Relaxed structures from a DFT study of Ta on Zn's site in ZnS (F-43m)

They can include metastable forms and reference structures, such as a clean host or a free molecule. Learned potentials proposed many of the starting structures, and made any amorphous part.

A periodic cell (S64TaZn63, charge -1, atomic moments summing to 1.3 μB), relaxed in r2SCAN with forces of up to 0.12 eV/Å left:
128
Lattice="-10.7802 0 10.7802 0 10.7802 10.7802 -10.7802 10.7802 0" pbc="T T T"
Ta -10.597 10.682 0.242
Zn -10.111 8.766 2.015
Zn -8.368 10.53 2.408
Zn -8.088 5.386 2.718
Zn -2.708 5.398 2.7
Zn -0.059 2.798 2.766
S -12.133 12.126 4.045
S -4.045 4.038 4.051
S -6.732 6.738 4.053
S -9.433 9.393 4.204
Zn -5.394 5.392 5.392
Zn -8.085 8.056 5.442
Zn -2.696 8.091 5.395
Zn -16.171 10.781 5.396
Zn -10.793 10.76 5.415
Zn -13.473 13.475 5.395
Zn -10.778 16.185 5.413
S -6.739 4.038 6.741
S -4.04 6.734 6.741
S -12.156 9.419 6.744
S -6.73 9.431 6.748
S -14.825 12.132 6.742
S -9.443 12.134 6.74
S -12.131 14.827 6.745
S -9.454 6.708 6.751
Zn -5.388 2.7 8.088
Zn -8.097 5.397 8.076
Zn -10.785 8.088 8.07
Zn -5.401 8.087 8.08
Zn -13.473 10.775 8.082
Zn -8.094 10.78 8.072
Zn -10.775 13.476 8.086
Zn -8.072 16.133 8.059
Zn -13.471 16.178 8.095
S -9.456 4.058 9.408
S -12.137 6.733 9.424
S -6.742 6.733 9.435
S -14.816 9.425 9.42
S -9.439 9.431 9.43
S -4.07 9.441 9.415
S -17.519 12.132 9.435
S -12.129 12.127 9.433
S -6.75 12.129 9.426
S -14.821 14.826 9.436
S -9.435 14.822 9.428
S -12.131 17.531 9.442
Zn -8.03 2.807 10.722
Zn -10.791 5.398 10.776
Zn -13.477 8.081 10.776
Zn -8.091 8.088 10.776
Zn -2.769 8.066 10.76
Zn -16.142 10.782 10.774
Zn -10.781 10.781 10.778
Zn -5.404 10.787 10.775
Zn -13.468 13.484 10.79
Zn -8.089 13.48 10.778
Zn -2.689 13.45 10.769
Zn -5.366 16.136 10.772
Zn -16.161 16.182 10.789
Zn -10.782 16.173 10.79
S -12.158 4.06 12.12
S -14.82 6.725 12.122
S -9.438 6.735 12.127
S -17.428 9.38 12.077
S -12.132 9.429 12.125
S -6.744 9.432 12.127
S -14.817 12.132 12.125
S -9.437 12.128 12.127
S -4.078 12.152 12.125
S -17.494 14.845 12.138
S -12.132 14.827 12.13
S -6.741 14.823 12.129
S -14.835 17.505 12.142
S -9.366 17.451 12.084
S -20.147 12.396 12.191
S -12.336 20.186 12.179
Zn -8.087 5.393 13.476
Zn -16.15 8.08 13.485
Zn -10.785 8.087 13.474
Zn -5.392 8.088 13.476
Zn -13.48 10.782 13.474
Zn -8.089 10.784 13.473
Zn -2.786 10.814 13.519
Zn -16.216 13.422 13.504
Zn -10.784 13.489 13.473
Zn -5.41 13.489 13.479
Zn -13.439 16.204 13.534
S -17.597 12.024 14.722
S -12.127 6.737 14.829
S -14.814 9.43 14.829
S -9.433 9.428 14.823
S -12.131 12.127 14.819
S -6.746 12.124 14.83
S -14.841 14.799 14.801
S -9.442 14.819 14.832
S -17.52 17.514 14.827
S -12.073 17.556 14.756
S -20.205 14.85 14.858
S -14.847 20.2 14.852
Zn -16.227 10.796 16.119
Zn -18.841 13.398 16.108
Zn -10.846 16.211 16.125
Zn -13.421 18.798 16.115
Zn -10.786 10.784 16.163
Zn -13.496 13.482 16.161
Zn -8.099 13.484 16.169
Zn -16.163 16.146 16.161
Zn -18.863 18.863 16.169
S -12.126 9.438 17.522
S -14.847 12.118 17.488
S -9.441 12.126 17.518
S -17.526 14.782 17.48
S -12.139 14.808 17.511
S -20.206 17.521 17.53
S -14.818 17.501 17.497
S -17.512 20.207 17.514
Zn -8.07 10.79 18.833
Zn -16.174 13.468 18.848
Zn -13.477 16.163 18.849
Zn -16.142 18.851 18.84
Zn -10.784 8.085 18.859
Zn -13.499 10.794 18.85
Zn -10.817 13.463 18.867
S -12.105 12.067 20.244
S -14.808 14.792 20.198
S -17.455 17.451 20.154
S -20.123 20.151 20.185
Zn -18.769 18.781 21.536

A periodic cell (S27TaZn26, charge -1, atomic moments summing to 1.3 μB), relaxed in r2SCAN with forces of up to 0.20 eV/Å left:
54
Lattice="-8.0852 0 8.0852 0 8.0852 8.0852 -8.0852 8.0852 0" pbc="T T T"
Zn -2.65 2.578 0.173
Zn -5.463 8.071 2.635
Zn -2.718 5.373 2.701
Zn -8.07 10.748 2.703
S -6.753 6.709 4.044
S -4.057 4.014 4.056
S -9.439 9.404 4.061
Zn -2.785 7.924 5.308
Zn -7.951 2.667 5.361
Zn -5.411 5.374 5.393
Zn -8.092 8.061 5.398
Zn -10.793 10.758 5.402
Zn -5.339 10.76 5.44
Zn -8.051 13.46 5.438
S -6.72 4.034 6.761
S -9.438 6.704 6.757
S -4.069 6.673 6.763
S -12.132 9.402 6.755
S -6.738 9.395 6.757
S -9.441 12.094 6.752
Zn -8.096 5.369 8.103
Zn -10.795 8.058 8.105
Zn -5.4 8.058 8.109
Zn -13.484 10.748 8.125
Zn -8.092 10.758 8.102
Zn -10.755 13.465 8.135
Zn -5.437 13.469 8.069
S -12.145 6.702 9.438
S -14.884 9.404 9.391
S -6.744 12.088 9.447
S -9.398 14.857 9.39
S -9.428 4.045 9.484
S -6.731 6.687 9.459
S -9.434 9.394 9.454
S -4.09 9.363 9.511
S -12.116 12.093 9.469
Zn -8.11 13.49 10.734
Zn -8.088 8.053 10.792
Zn -10.772 10.754 10.833
Zn -5.408 10.75 10.794
Zn -13.466 13.438 10.825
Zn -10.758 16.104 10.794
S -9.421 6.662 12.121
S -12.203 9.389 12.076
S -6.694 9.358 12.116
S -9.393 12.126 12.11
S -14.805 12.078 12.173
S -12.113 14.765 12.178
Zn -10.775 13.388 13.516
Zn -13.494 16.096 13.535
S -9.817 9.724 14.395
S -12.118 12.089 14.917
S -14.892 14.846 14.898
Ta -8.496 8.482 15.789

A periodic cell (S27TaZn26, charge +3), relaxed in HSE06:
54
Lattice="-8.0852 0 8.0852 0 8.0852 8.0852 -8.0852 8.0852 0" pbc="T T T"
Zn -2.797 2.802 0.115
Zn -5.295 5.302 0.097
Zn -5.387 2.707 2.7
Zn -2.702 5.391 2.702
Zn -2.79 0.11 2.79
Zn -0.11 2.799 2.794
Zn -7.987 5.297 2.795
Zn -5.294 7.99 2.79
S -4.041 4.04 4.044
S -6.745 6.746 4.06
S -9.421 9.424 4.063
Zn -5.292 0.111 5.292
Zn -7.976 2.795 5.295
Zn -0.097 5.301 5.293
Zn -2.793 7.985 5.292
Zn -2.697 2.706 5.387
Zn -10.759 5.419 5.411
Zn -5.383 5.39 5.382
Zn -8.084 8.09 5.428
Zn -5.414 10.765 5.413
S -6.746 4.062 6.747
S -9.43 6.74 6.74
S -4.06 6.746 6.746
S -12.106 9.423 6.748
S -6.74 9.431 6.741
S -9.422 12.112 6.747
Zn -5.292 2.798 7.974
Zn -2.79 5.301 7.987
Zn -8.085 5.436 8.085
Zn -10.742 8.09 8.086
Zn -5.429 8.09 8.083
Zn -8.086 10.75 8.085
Ta -8.078 16.126 8.092
S -9.423 4.063 9.425
S -12.109 6.746 9.425
S -6.739 6.74 9.431
S -14.862 9.401 9.389
S -9.429 9.431 9.43
S -4.064 9.424 9.424
S -6.746 12.111 9.424
S -9.431 14.836 9.428
S -12.129 12.124 9.457
Zn -8.087 8.09 10.741
Zn -5.411 5.419 10.758
Zn -10.757 10.764 10.756
S -9.424 6.746 12.111
S -6.748 9.423 12.108
S -12.127 9.46 12.129
S -14.798 12.124 12.126
S -9.457 12.121 12.133
S -12.126 14.801 12.128
S -12.125 12.124 14.799
S -14.825 14.837 14.826
S -9.382 9.389 14.878

A periodic cell (S27TaZn26, charge +2, net moment 1 μB), relaxed in HSE06 with forces of up to 0.11 eV/Å left:
54
Lattice="-8.0852 0 8.0852 0 8.0852 8.0852 -8.0852 8.0852 0" pbc="T T T"
Zn -2.748 2.755 0.073
Zn -5.315 5.325 0.069
Zn -5.391 2.704 2.706
Zn -2.696 5.392 2.708
Zn -2.758 0.072 2.758
Zn -0.068 2.767 2.76
Zn -8.028 5.338 2.752
Zn -5.328 8.03 2.754
S -4.042 4.041 4.043
S -6.744 6.745 4.046
S -9.42 9.426 4.05
Zn -5.327 0.071 5.327
Zn -8.018 2.765 5.327
Zn -0.058 5.339 5.333
Zn -2.758 8.028 5.331
Zn -2.694 2.704 5.38
Zn -10.767 5.411 5.408
Zn -5.388 5.391 5.377
Zn -8.084 8.09 5.411
Zn -5.403 10.772 5.412
S -6.743 4.058 6.736
S -9.43 6.741 6.74
S -4.06 6.741 6.734
S -12.112 9.431 6.737
S -6.74 9.431 6.741
S -9.426 12.116 6.738
Zn -5.337 2.756 8.014
Zn -2.767 5.327 8.016
Zn -8.085 5.418 8.085
Zn -10.761 8.091 8.084
Zn -5.41 8.091 8.085
Zn -8.085 10.767 8.085
Ta -8.077 16.12 8.092
S -9.426 4.059 9.435
S -12.109 6.741 9.438
S -6.739 6.74 9.431
S -14.821 9.437 9.404
S -9.43 9.431 9.429
S -4.058 9.431 9.435
S -12.135 12.12 9.442
S -6.742 12.116 9.433
S -9.487 14.807 9.423
Zn -5.404 5.41 10.762
Zn -8.087 8.091 10.757
Zn -10.767 10.772 10.757
S -9.424 6.746 12.125
S -6.748 9.426 12.122
S -12.126 9.457 12.128
S -14.803 12.127 12.132
S -9.453 12.126 12.125
S -12.127 14.809 12.128
S -12.117 12.118 14.813
S -14.768 14.803 14.835
S -9.429 9.426 14.862

A periodic cell (S27TaZn26, charge +1, net moment 2 μB), relaxed in HSE06:
54
Lattice="-8.0852 0 8.0852 0 8.0852 8.0852 -8.0852 8.0852 0" pbc="T T T"
Zn -2.73 2.739 0.034
Zn -5.346 5.353 0.031
Zn -2.734 0.035 2.733
Zn -5.389 2.7 2.697
Zn -0.032 2.74 2.731
Zn -8.055 5.353 2.739
Zn -2.698 5.393 2.698
Zn -5.349 8.063 2.736
S -4.041 4.037 4.043
S -6.737 6.738 4.047
S -9.429 9.43 4.046
Zn -0.03 5.354 5.347
Zn -5.351 0.035 5.351
Zn -8.052 2.74 5.354
Zn -2.696 2.7 5.389
Zn -10.771 5.406 5.4
Zn -5.387 5.392 5.386
Zn -8.085 8.092 5.397
Zn -2.736 8.062 5.35
Zn -5.4 10.778 5.4
S -6.738 4.049 6.739
S -9.43 6.739 6.74
S -4.046 6.738 6.737
S -12.123 9.429 6.741
S -6.738 9.43 6.74
S -9.43 12.123 6.74
Zn -5.354 2.74 8.052
Zn -8.086 5.407 8.085
Zn -2.738 5.354 8.054
Zn -10.773 8.091 8.085
Zn -5.398 8.092 8.085
Zn -8.085 10.778 8.085
Ta -8.082 16.145 8.089
S -9.431 4.049 9.433
S -12.123 6.738 9.435
S -6.738 6.739 9.432
S -9.431 9.43 9.432
S -4.045 9.43 9.432
S -12.129 12.124 9.443
S -6.738 12.123 9.433
S -14.793 9.464 9.46
S -9.473 14.78 9.473
Zn -5.4 5.406 10.77
Zn -8.086 8.091 10.772
Zn -10.771 10.778 10.77
S -9.432 6.738 12.125
S -6.74 9.429 12.126
S -12.126 9.45 12.129
S -14.811 12.123 12.127
S -9.444 12.123 12.132
S -12.127 14.816 12.128
S -9.457 9.461 14.8
S -12.124 12.123 14.813
S -14.781 14.781 14.784

A periodic cell (S27TaZn26, net moment 3 μB), relaxed in HSE06:
54
Lattice="-8.0852 0 8.0852 0 8.0852 8.0852 -8.0852 8.0852 0" pbc="T T T"
Zn -5.393 5.399 0.026
Zn -2.761 2.763 0.053
Zn -5.376 2.679 2.708
Zn -8.059 5.398 2.695
Zn -2.681 5.376 2.703
Zn -10.754 8.065 2.708
Zn -5.387 8.065 2.699
Zn -8.057 10.763 2.707
S -4.031 4.028 4.055
S -6.722 6.722 4.062
S -9.42 9.423 4.053
Zn -8.029 2.762 5.323
Zn -2.763 8.007 5.321
Zn -10.772 5.396 5.398
Zn -5.381 5.376 5.406
Zn -13.464 8.065 5.416
Zn -8.074 8.083 5.397
Zn -10.768 10.775 5.403
Zn -5.383 10.777 5.397
Zn -8.059 13.471 5.412
S -9.423 6.732 6.747
S -6.728 9.425 6.748
S -9.42 12.12 6.75
S -6.723 4.028 6.759
S -4.038 6.712 6.759
S -12.118 9.423 6.75
Zn -8.08 5.391 8.09
Zn -10.774 8.083 8.096
Zn -5.385 8.085 8.091
Zn -13.465 10.762 8.114
Zn -8.075 10.782 8.095
Zn -10.757 13.471 8.112
S -9.412 4.027 9.447
S -12.109 6.723 9.448
S -6.731 6.73 9.439
S -14.816 9.389 9.44
S -9.422 9.425 9.442
S -4.028 9.41 9.45
S -12.122 12.12 9.443
S -6.721 12.109 9.45
S -9.392 14.821 9.436
Zn -8.079 8.085 10.784
Zn -10.773 10.777 10.787
Zn -13.468 13.477 10.787
S -9.411 6.712 12.131
S -12.146 9.433 12.109
S -6.72 9.41 12.14
S -14.812 12.121 12.134
S -9.433 12.152 12.107
S -12.121 14.821 12.135
S -9.658 9.632 14.595
S -12.149 12.153 14.823
S -14.822 14.823 14.864
Ta -8.29 8.286 15.967

A periodic cell (S27TaZn26, charge -1, net moment 2 μB), relaxed in HSE06:
54
Lattice="-8.0852 0 8.0852 0 8.0852 8.0852 -8.0852 8.0852 0" pbc="T T T"
Zn -2.78 2.811 0.034
Zn -2.78 0.057 2.77
Zn -8.073 5.368 2.753
S -4.076 4.047 4.018
S -6.741 6.756 4.026
S -9.451 9.454 4.044
Zn -8.058 2.806 5.327
Zn -2.75 2.7 5.38
Zn -5.423 5.404 5.379
Zn -8.09 8.098 5.378
Zn -2.167 7.661 5.844
S -9.387 12.049 6.646
S -6.739 4.047 6.742
S -9.449 6.737 6.716
S -4.181 6.706 6.741
S -12.167 9.429 6.73
S -6.741 9.44 6.719
Zn -2.107 5.925 7.566
Ta -0.242 7.958 7.917
Zn -8.09 5.407 8.071
Zn -10.792 8.102 8.066
Zn -5.42 8.08 8.061
Zn -13.462 10.822 8.144
Zn -8.105 10.765 8.068
S -12.051 12.153 9.337
S -9.441 4.061 9.44
S -6.746 6.735 9.427
S -12.163 6.751 9.402
S -14.874 9.356 9.36
S -9.46 9.443 9.416
S -4.07 9.446 9.418
S -6.768 12.14 9.409
S -9.505 14.806 9.638
Zn -8.081 2.659 10.729
Zn -8.104 8.101 10.728
Zn -13.419 13.406 10.658
Zn -10.824 5.413 10.752
Zn -13.445 8.159 10.81
Zn -10.93 10.758 10.761
Zn -5.422 10.795 10.758
S -9.375 6.67 12.021
S -14.746 12.036 12.031
S -6.768 9.441 12.11
S -9.484 12.119 12.088
S -12.187 14.808 12.119
S -12.014 9.305 12.181
Zn -16.137 13.348 13.322
Zn -13.406 10.67 13.382
Zn -10.797 13.483 13.449
Zn -5.404 8.102 13.451
S -14.844 14.746 14.71
S -9.481 9.692 14.785
S -12.187 12.14 14.777
Zn -13.49 13.489 16.146

A periodic cell (S27TaZn26, charge -2, net moment 1 μB), relaxed in HSE06 with forces of up to 0.13 eV/Å left:
54
Lattice="-8.0852 0 8.0852 0 8.0852 8.0852 -8.0852 8.0852 0" pbc="T T T"
Zn -7.462 6.194 2.034
Zn -0.685 1.993 2.176
Zn -5.506 7.857 2.624
Zn -5.432 2.727 2.731
Zn -2.681 5.381 2.753
S -4.062 4.042 4.096
S -6.779 6.693 4.233
S -9.598 9.316 4.188
Zn -5.462 10.742 5.301
Zn -10.807 10.789 5.447
Zn -5.399 5.382 5.468
Zn -8.137 8.062 5.475
Zn -2.671 8.111 5.454
S -12.12 9.372 6.744
S -6.754 4.007 6.761
S -9.464 6.663 6.788
S -4.045 6.73 6.782
S -6.772 9.422 6.786
S -9.442 12.122 6.768
Zn -5.225 2.802 7.987
Zn -8.097 5.342 8.137
Zn -10.759 8.058 8.126
Zn -5.413 8.077 8.121
Zn -2.71 10.725 8.057
Zn -8.102 10.797 8.135
Zn -10.732 13.509 8.127
Ta -15.73 8.403 8.579
S -9.519 4.045 9.441
S -12.07 6.648 9.415
S -6.731 12.145 9.436
S -9.56 14.954 9.413
S -6.747 6.696 9.473
S -9.443 9.421 9.474
S -4.09 9.431 9.488
S -12.059 12.161 9.47
S -14.392 9.832 9.726
Zn -8.095 8.067 10.812
Zn -10.793 10.767 10.905
Zn -13.563 13.35 10.855
Zn -10.924 16.074 10.867
S -12.158 9.317 12.138
S -14.955 12.012 12.091
S -9.402 12.123 12.111
S -9.426 6.716 12.183
S -6.755 9.425 12.162
S -12.228 14.723 12.21
Zn -8.188 10.774 13.485
Zn -16.107 13.418 13.472
Zn -10.756 13.368 13.455
Zn -13.555 16.117 13.522
S -12.154 12.031 14.777
S -9.351 9.352 14.93
S -14.892 14.806 14.896
Zn -13.45 13.424 16.108

A periodic cell (S27TaZn26, charge -3), relaxed in HSE06 with forces of up to 0.17 eV/Å left:
54
Lattice="-8.0852 0 8.0852 0 8.0852 8.0852 -8.0852 8.0852 0" pbc="T T T"
Zn -2.147 2.106 0.638
S -4.088 4.075 4.001
S -6.795 6.754 3.982
S -9.478 9.457 4.042
Zn -5.491 5.405 5.327
Zn -2.741 2.743 5.376
Zn -8.114 8.095 5.366
Zn -2.631 7.857 5.47
Zn -7.409 2.028 5.962
S -9.462 6.727 6.711
S -4.23 6.679 6.735
S -12.16 9.45 6.709
S -6.769 9.446 6.721
S -9.416 12.146 6.662
S -6.696 4.073 6.762
Zn -2.008 6.189 7.399
Zn -8.107 5.388 8.05
Zn -10.803 8.104 8.053
Zn -5.449 8.086 8.078
Zn -8.124 10.812 8.065
Zn -13.438 10.84 8.206
S -14.921 9.42 9.306
S -6.753 6.697 9.425
S -12.198 6.76 9.372
S -9.462 9.445 9.41
S -12.033 12.156 9.402
S -6.785 12.17 9.391
S -9.411 4.125 9.5
S -4.161 9.372 9.514
S -9.381 14.954 9.503
Zn -10.849 5.442 10.712
Zn -8.104 8.089 10.717
Zn -13.57 8.161 10.698
Zn -5.448 10.839 10.726
Zn -13.407 13.405 10.714
Zn -16.13 10.754 10.754
Zn -10.821 10.845 10.844
Zn -8.218 13.457 10.765
Zn -10.839 16.11 10.825
S -9.407 6.679 12.014
S -6.649 9.354 12.007
S -12.143 9.333 12.096
S -14.752 12.069 12.103
S -9.361 12.068 12.149
S -12.121 14.729 12.166
Zn -16.093 13.458 13.395
Zn -13.36 10.769 13.496
Zn -10.771 13.31 13.472
Zn -13.472 16.088 13.47
S -9.877 9.864 14.354
S -14.896 14.855 14.808
S -12.111 12.084 14.905
Ta -8.657 8.488 15.643
Zn -13.514 13.476 16.04

A periodic cell (S27TaZn26, charge -1, net moment 4 μB), relaxed in HSE06:
54
Lattice="-8.0852 0 8.0852 0 8.0852 8.0852 -8.0852 8.0852 0" pbc="T T T"
Zn -2.764 2.818 0.08
S -4.05 4.036 4.036
S -6.739 6.74 4.02
S -9.439 9.417 4.027
Zn -8.001 2.822 5.319
Zn -2.709 2.675 5.378
Zn -5.39 5.419 5.371
Zn -8.087 8.081 5.375
Zn -8.074 13.436 5.382
Zn -2.422 7.891 5.663
S -9.441 6.73 6.731
S -12.146 9.417 6.733
S -6.74 9.418 6.733
S -9.446 12.093 6.725
S -6.702 4.074 6.751
S -4.078 6.691 6.779
Zn -8.089 5.4 8.083
Zn -10.797 8.081 8.084
Zn -5.395 8.085 8.085
Zn -13.52 10.738 8.115
Zn -8.095 10.772 8.077
Zn -10.789 13.436 8.099
Zn -5.417 13.48 8.093
S -12.152 6.741 9.433
S -6.731 6.729 9.44
S -14.906 9.366 9.352
S -9.439 9.418 9.431
S -4.031 9.415 9.438
S -12.14 12.066 9.449
S -6.735 12.094 9.436
S -9.442 14.758 9.43
S -9.421 4.072 9.469
Zn -16.143 10.739 10.739
Zn -10.801 5.418 10.78
Zn -8.086 8.085 10.775
Zn -13.496 8.16 10.762
Zn -10.82 10.717 10.834
Zn -5.386 10.751 10.783
Zn -13.478 13.44 10.779
Zn -8.077 13.479 10.755
Zn -10.758 16.125 10.765
S -9.392 6.69 12.091
S -6.732 9.416 12.138
S -14.807 12.066 12.117
S -9.446 12.152 12.075
S -12.139 14.811 12.12
S -12.074 9.316 12.183
Zn -13.423 10.717 13.436
Zn -10.788 13.459 13.469
Zn -13.494 16.126 13.499
S -9.625 9.85 14.626
S -12.181 12.152 14.812
S -14.83 14.76 14.816
Ta -8.426 8.155 15.834

A periodic cell (S27TaZn26, charge +3), relaxed in DD-RSH-CAM with forces of up to 0.12 eV/Å left:
54
Lattice="-8.0852 0 8.0852 0 8.0852 8.0852 -8.0852 8.0852 0" pbc="T T T"
Zn -2.793 2.797 0.11
Zn -5.297 5.304 0.092
Zn -5.389 2.705 2.699
Zn -2.701 5.391 2.702
Zn -2.787 0.106 2.787
Zn -0.105 2.795 2.79
Zn -7.991 5.298 2.793
Zn -5.298 7.995 2.786
S -4.041 4.039 4.043
S -6.745 6.748 4.059
S -9.419 9.423 4.062
Zn -5.295 0.107 5.295
Zn -7.982 2.79 5.3
Zn -0.093 5.303 5.296
Zn -2.789 7.991 5.296
Zn -2.696 2.704 5.388
Zn -10.759 5.418 5.411
Zn -5.384 5.39 5.383
Zn -8.083 8.089 5.428
Zn -5.414 10.764 5.413
S -6.748 4.062 6.747
S -9.43 6.741 6.74
S -4.059 6.748 6.746
S -12.107 9.423 6.75
S -6.74 9.432 6.74
S -9.42 12.114 6.748
Zn -5.295 2.795 7.979
Zn -2.788 5.304 7.991
Zn -8.085 5.435 8.084
Zn -10.742 8.089 8.087
Zn -5.429 8.089 8.083
Zn -8.085 10.749 8.085
Ta -8.078 16.126 8.093
S -9.422 4.063 9.423
S -12.111 6.748 9.425
S -6.739 6.741 9.431
S -14.863 9.4 9.388
S -9.43 9.431 9.43
S -4.063 9.423 9.422
S -6.748 12.114 9.423
S -9.428 14.838 9.425
S -12.129 12.125 9.459
Zn -8.087 8.089 10.741
Zn -5.411 5.418 10.758
Zn -10.757 10.764 10.756
S -9.423 6.748 12.112
S -6.75 9.423 12.109
S -12.127 9.463 12.129
S -14.795 12.125 12.125
S -9.459 12.121 12.134
S -12.126 14.8 12.127
S -12.124 12.124 14.796
S -14.827 14.839 14.829
S -9.382 9.388 14.879

A periodic cell (S27TaZn26, charge +2, net moment 1 μB), relaxed in DD-RSH-CAM:
54
Lattice="-8.0852 0 8.0852 0 8.0852 8.0852 -8.0852 8.0852 0" pbc="T T T"
Zn -2.748 2.757 0.077
Zn -5.308 5.319 0.074
Zn -5.395 2.702 2.706
Zn -2.691 5.396 2.711
Zn -2.757 0.065 2.758
Zn -0.058 2.761 2.756
Zn -8.037 5.337 2.752
Zn -5.331 8.038 2.752
S -4.042 4.042 4.043
S -6.752 6.751 4.039
S -9.417 9.423 4.047
Zn -5.33 0.064 5.328
Zn -8.028 2.759 5.33
Zn -0.049 5.338 5.332
Zn -2.752 8.036 5.335
Zn -2.69 2.702 5.38
Zn -10.766 5.409 5.409
Zn -5.395 5.395 5.373
Zn -8.084 8.09 5.417
Zn -5.401 10.77 5.412
S -6.749 4.06 6.734
S -9.431 6.741 6.739
S -4.063 6.745 6.732
S -12.11 9.428 6.736
S -6.738 9.432 6.742
S -9.421 12.119 6.738
Zn -5.335 2.759 8.009
Zn -2.775 5.322 8.01
Zn -8.085 5.421 8.085
Zn -10.758 8.091 8.084
Zn -5.413 8.091 8.086
Zn -8.085 10.763 8.085
Ta -8.079 16.131 8.091
S -9.42 4.06 9.436
S -12.107 6.745 9.439
S -6.738 6.741 9.431
S -14.815 9.438 9.393
S -9.431 9.432 9.429
S -4.06 9.429 9.436
S -12.137 12.12 9.445
S -6.748 12.119 9.433
S -9.482 14.806 9.407
Zn -5.404 5.409 10.761
Zn -8.087 8.091 10.753
Zn -10.769 10.77 10.758
S -9.417 6.752 12.131
S -6.752 9.423 12.124
S -12.126 9.455 12.129
S -14.797 12.125 12.13
S -9.456 12.124 12.127
S -12.127 14.803 12.129
S -12.115 12.118 14.811
S -9.435 9.43 14.87
S -14.774 14.803 14.851

A periodic cell (S27TaZn26, charge +1, net moment 2 μB), relaxed in DD-RSH-CAM with forces of up to 0.20 eV/Å left:
54
Lattice="-8.0852 0 8.0852 0 8.0852 8.0852 -8.0852 8.0852 0" pbc="T T T"
Zn -2.724 2.731 0.029
Zn -5.35 5.356 0.027
Zn -2.729 0.031 2.728
Zn -5.389 2.7 2.696
Zn -0.028 2.732 2.725
Zn -8.059 5.356 2.735
Zn -2.697 5.394 2.698
Zn -5.354 8.066 2.73
S -4.042 4.041 4.044
S -6.739 6.742 4.044
S -9.428 9.429 4.045
Zn -5.357 0.031 5.357
Zn -8.058 2.73 5.362
Zn -2.695 2.7 5.388
Zn -10.771 5.405 5.4
Zn -5.388 5.395 5.387
Zn -0.026 5.357 5.352
Zn -8.085 8.091 5.4
Zn -2.728 8.066 5.357
Zn -5.401 10.777 5.402
S -6.739 4.048 6.74
S -9.431 6.741 6.74
S -4.044 6.742 6.74
S -12.124 9.431 6.741
S -6.739 9.431 6.741
S -9.429 12.126 6.741
Zn -5.361 2.731 8.057
Zn -8.085 5.407 8.084
Zn -2.733 5.358 8.058
Zn -10.771 8.091 8.085
Zn -5.4 8.091 8.085
Zn -8.085 10.776 8.085
Ta -8.081 16.144 8.088
S -9.429 4.049 9.431
S -12.124 6.741 9.432
S -6.739 6.741 9.432
S -14.806 9.449 9.449
S -9.43 9.431 9.431
S -4.045 9.43 9.429
S -12.13 12.124 9.444
S -6.74 12.126 9.431
S -9.459 14.793 9.46
Zn -5.399 5.405 10.77
Zn -8.085 8.091 10.771
Zn -10.77 10.776 10.769
S -9.43 6.742 12.126
S -6.741 9.431 12.126
S -12.126 9.451 12.13
S -14.81 12.124 12.125
S -9.445 12.123 12.132
S -12.127 14.814 12.129
S -9.445 9.446 14.812
S -12.123 12.123 14.811
S -14.794 14.792 14.797

A periodic cell (S27TaZn26, net moment 3 μB), relaxed in DD-RSH-CAM:
54
Lattice="-8.0852 0 8.0852 0 8.0852 8.0852 -8.0852 8.0852 0" pbc="T T T"
Zn -5.395 5.401 0.03
Zn -2.764 2.765 0.052
Zn -5.374 2.675 2.71
Zn -8.055 5.399 2.692
Zn -2.677 5.373 2.705
Zn -10.751 8.062 2.707
Zn -5.389 8.06 2.697
Zn -8.054 10.759 2.705
S -4.031 4.029 4.054
S -6.72 6.721 4.066
S -9.42 9.424 4.053
Zn -8.029 2.765 5.32
Zn -2.767 8.007 5.317
Zn -10.772 5.396 5.398
Zn -5.379 5.374 5.409
Zn -13.465 8.062 5.42
Zn -8.074 8.083 5.397
Zn -10.768 10.775 5.404
Zn -5.383 10.776 5.397
Zn -8.056 13.472 5.416
S -9.423 6.733 6.747
S -6.728 9.426 6.748
S -9.421 12.122 6.749
S -6.723 4.026 6.762
S -4.036 6.713 6.762
S -12.118 9.424 6.75
Zn -8.08 5.39 8.091
Zn -10.774 8.083 8.096
Zn -5.385 8.084 8.092
Zn -13.466 10.758 8.117
Zn -8.075 10.781 8.095
Zn -10.754 13.471 8.115
S -9.409 4.026 9.447
S -12.105 6.722 9.45
S -6.731 6.731 9.439
S -14.82 9.381 9.436
S -9.422 9.426 9.441
S -4.026 9.408 9.45
S -12.122 12.121 9.442
S -9.383 14.827 9.432
S -6.719 12.106 9.451
Zn -8.078 8.084 10.784
Zn -10.772 10.776 10.787
Zn -13.468 13.476 10.787
S -9.408 6.712 12.132
S -12.15 9.434 12.105
S -6.72 9.408 12.142
S -14.812 12.122 12.134
S -9.434 12.157 12.103
S -12.121 14.822 12.134
S -9.666 9.639 14.587
S -12.154 12.158 14.823
S -14.826 14.828 14.873
Ta -8.298 8.295 15.96

A periodic cell (S27TaZn26, charge -1, net moment 2 μB), relaxed in DD-RSH-CAM:
54
Lattice="-8.0852 0 8.0852 0 8.0852 8.0852 -8.0852 8.0852 0" pbc="T T T"
Zn -2.783 2.813 0.039
Zn -2.781 0.06 2.775
Zn -8.074 5.366 2.753
S -4.079 4.047 4.016
S -6.739 6.76 4.021
S -9.448 9.456 4.049
Zn -8.056 2.801 5.326
Zn -2.754 2.698 5.379
Zn -5.43 5.397 5.373
Zn -8.09 8.094 5.378
Zn -2.217 7.688 5.819
S -9.388 12.044 6.642
S -6.736 4.045 6.744
S -9.45 6.737 6.717
S -4.194 6.707 6.74
S -12.167 9.425 6.725
S -6.744 9.442 6.718
Zn -2.144 5.901 7.584
Ta -0.249 7.958 7.912
Zn -8.088 5.406 8.069
Zn -10.791 8.098 8.065
Zn -5.426 8.083 8.066
Zn -13.448 10.825 8.143
Zn -8.104 10.768 8.067
S -12.023 12.171 9.325
S -9.44 4.067 9.44
S -12.165 6.749 9.398
S -6.747 6.737 9.428
S -14.858 9.361 9.367
S -9.452 9.44 9.412
S -4.072 9.444 9.418
S -6.768 12.144 9.409
S -9.509 14.807 9.644
Zn -8.083 2.66 10.729
Zn -8.104 8.098 10.734
Zn -13.41 13.411 10.655
Zn -10.828 5.412 10.752
Zn -13.43 8.158 10.819
Zn -10.915 10.754 10.758
Zn -5.424 10.794 10.754
S -9.381 6.67 12.021
S -14.73 12.03 12.025
S -6.765 9.443 12.107
S -9.485 12.118 12.09
S -12.186 14.812 12.122
S -11.984 9.295 12.202
Zn -8.058 5.266 13.323
Zn -13.397 10.664 13.389
Zn -10.795 13.483 13.448
Zn -5.409 8.099 13.452
S -14.846 14.743 14.707
S -9.488 9.698 14.784
S -12.183 12.143 14.775
Zn -13.491 13.487 16.143
